First-principles data

DFT-PBEsol run on triclinic CsRb3Cd4O2S4 in P1, fixed CsRb3Cd4O2Se4 cell finished: calculated VBM–CBM gap = 1.49 eV
DFT (LDA) run on monoclinic Cu2CdSiS2Se2 in C2, +1.5% [100]/[010] shear strain finished: calculated VBM–CBM gap = 0.55 eV
HSE06@PBE run on tetragonal Ag2AlGaSe4 in I-4, biaxial ε∥ = -1.6%, (001) plane finished: calculated VBM–CBM gap = 1.80 eV
hybrid DFT (HSE06) run on La2YIn3S6 in C2/m finished: calculated VBM–CBM gap = 1.91 eV
HSE06+D3 run on monoclinic C2As2F12N2Te4 in P21/c, P = 2 GPa finished: calculated VBM–CBM gap = 2.12 eV
DFT (LDA) run on δ-TaN in Fm-3m finished: calculated VBM–CBM gap = 0.00 eV; vs measured: band gap = 0 eV (NaCl type, a metal, no gap)
DD-RSH-CAM run on trigonal Li2CdSTe in P3m1, biaxial ε∥ = +4.5%, (0001) plane finished: calculated VBM–CBM gap = 2.70 eV
DFT (LDA) run on trigonal Pb3P2Se6 in P-3, under uniaxial strain of +2% in the [1-100] direction finished: calculated VBM–CBM gap = 0.67 eV
HISS run on rhombohedral Ca2Co3Cd in R-3m, 120° spin configuration finished: calculated VBM–CBM gap = 0.00 eV
hybrid DFT (HSE06) run on cubic Ag in Fm-3m, biaxial ε∥ = +1.5%, (110) plane finished: calculated VBM–CBM gap = 0.00 eV; vs measured: unstrained Ag (Fm-3m): band gap = 0 eV (a metal, no gap)
SCAN+rVV10 run on monoclinic C3H3BrN2O3 in P21/m, biaxial ε∥ = +0.5%, (100) plane finished: calculated VBM–CBM gap = 3.41 eV
DFT-PBEsol run on orthorhombic Cu2Au3Sn in Cmmm, fixed Cu2In3Sn cell finished: calculated VBM–CBM gap = 0.00 eV
revM06 run on Li3AcSb2 in P-3m1 finished: calculated VBM–CBM gap = 1.84 eV
HSE06@PBE run on cubic Rb2AgLaCl6 in Fm-3m, fixed Cs2AgLaCl6 cell finished: calculated VBM–CBM gap = 4.86 eV
rev-vdW-DF2 run on tetragonal MnFeSe2 in P-4m2 finished: calculated VBM–CBM gap = 0.00 eV
hybrid DFT (HSE06) run on monoclinic Sn5Se2I6 in C2/m, fixed Pb5Se2I6 cell finished: calculated VBM–CBM gap = 1.84 eV